- ordered Hf0.5Ti0.5Si0.5Ge0.5Te4, two-dimensional (2D) nanosheet: GGA-PBE (remark: doubtful) ionization potential (IP) 4.66 eV
- As2B2InP (space group P3m1, No. 156): GGA-PBEsol ΔHf 0.14 eV/atom
- α-Co (space group P6_3/mmc, No. 194): SCAN DOS within ~0.2 eV of EF 0.787 states/eV per atom, average Fermi velocity 3.660 10⁵ m/s, spin polarisation of the electronic states near the Fermi level -68.58 %, maximum site-projected spin moment 1.802 μ_B [observed: ordered moment 1.71 μB (powder, for Co)]
- Ir5La (space group P6/mmm, No. 191): GGA-PBEsol (remark: without LO-TO splitting) maximum zone-center phonon frequency (no LO-TO splitting) 196 cm^-1